Task: estimate the PET-OMat-S+D3(BJ) (machine-learned potential) result for As2STe2 (space group C2/m, no. 12).
Answer: atomic volume 25.0 Å³ per atom

Q: What does GGA-PBE give for Ag6V6Zn (space group R-3m, no. 166)?
A: The atomic volume is 16.9 Å³ per atom.

Task: estimate the GGA-PBE result for I2N2Pd3Y (space group Cc, no. 9) ((001)-plane biaxial strain: -4.5%).
Answer: atomic volume 21.9 Å³ per atom

Q: What does GGA-PBEsol give for AgFe2InTe4 (space group I-42m, no. 121) ((001)-plane biaxial strain: -0.75%)?
A: The atomic volume is 28.7 Å³ per atom.

Task: estimate the MACE-MPA-0 (machine-learned potential) result for CSi5 (space group P3m1, no. 156).
Answer: atomic volume 17.0 Å³ per atom

Task: estimate the GGA-PBE result for Hf2OS3 (space group P2_1, no. 4) ((001)-plane biaxial strain: +2.4%).
Answer: atomic volume 19.7 Å³ per atom

Q: What does rigid-ion Morse (force field) give for ZrO2 (zirconia) (space group Pca2_1, no. 29)?
A: The atomic volume is 11.4 Å³ per atom.
As measured, it has a volume of 11.28 Å³/atom (diffraction).

Task: estimate the DFT-LDA result for PtBi2 (platinum dibismuthide) (space group P-3m1, no. 164) (input structure in space group P-3m1).
Answer: atomic volume 25.6 Å³ per atom
Experimentally, PtBi2 (Pa-3) has a volume of 25.08 Å³/atom (diffraction).